* α-manganic oxide (Pbca, #61): BEEF-vdW volume 11 Å³ per atom; vs expt.: volume 10.44 Å³/atom (diffraction)
* elemental sodium (Im-3m, #229): BLYP longitudinal velocity of sound 3.19 km/s, speed of sound (shear) 1.51 km/s, Debye temperature θD 138 K; vs expt.: longitudinal speed of sound 3310 m/s (293 K), transverse speed of sound 1.7 km/s (293 K), Debye temperature 158 K (low temperature limit)
* β-plumbous fluoride: LAK bulk modulus B0 75 GPa; vs expt.: bulk modulus 64 GPa (neutron diffraction under pressure)
* USi2 (I41/amd): revPBE+D3 formation enthalpy -0.4 eV/atom; vs expt.: formation enthalpy -131 kJ/mol (direct-reaction calorimetry)
* MgFe2O4 (Imma): B3LYP rigidity modulus μ of the isotropic aggregate 85.4 GPa, isotropic modulus of elasticity E 221 GPa, aggregate Poisson's ratio 0.291; vs expt.: MgFe2O4 (alloy, Fd-3m): shear modulus 80.1 GPa (ultrasonics at 300 MPa)
* orthorhombic disilver chromate: optB88-vdW a-axis lattice constant 10.045 Å, b lattice parameter 6.954 Å, c lattice constant 5.588 Å; vs expt.: a = 10.065, b = 7.013, c = 5.538 Å (powder X-ray diffraction, on the paper's own axes)
* α-bismuth sesquioxide: GGA-PBEsol a-axis lattice constant 5.856 Å, b lattice parameter 8.097 Å, angle β between lattice vectors a and c 112.37 °; vs expt.: a = 5.849, b = 8.164, c = 7.504 Å (alpha, monoclinic, 300 K, synchrotron powder XRD, on the paper's own axes)
* rock-salt NaCl (Fm-3m): rev-vdW-DF2 longitudinal velocity of sound 4.68 km/s, speed of sound (shear) 2.73 km/s, Debye temperature θD 318 K; vs expt.: longitudinal speed of sound 4.5 km/s (halite, isotropic polycrystal average), transverse speed of sound 2.61 km/s (Voigt-Reuss-Hill average of measured elastic constants), Debye temperature 297 K
* zincospiroffite (Zn2Te3O8): LDA formation enthalpy -1.4 eV/atom; vs expt.: formation enthalpy -1722 kJ/mol (powder, 298.15 K, acid-solution calorimetry in 5 N HCl)
* bismuth copper selenium oxide (P4/nmm, #129): PBE+D3 longitudinal velocity of sound 3.88 km/s, speed of sound (shear) 2.01 km/s, Debye temperature θD 259 K; vs expt.: longitudinal speed of sound 3.29 km/s (polycrystal, 295 K, ultrasonic pulse-echo), transverse speed of sound 1.9 km/s (polycrystal, 295 K, ultrasonic pulse-echo), Debye temperature 243 K (from elastic constants)
* antifluorite dipotassium monosulfide: HSEsol calculated E_gap 3.3 eV
* C15 LaPt2: optB88-vdW formation enthalpy -1.1 eV/atom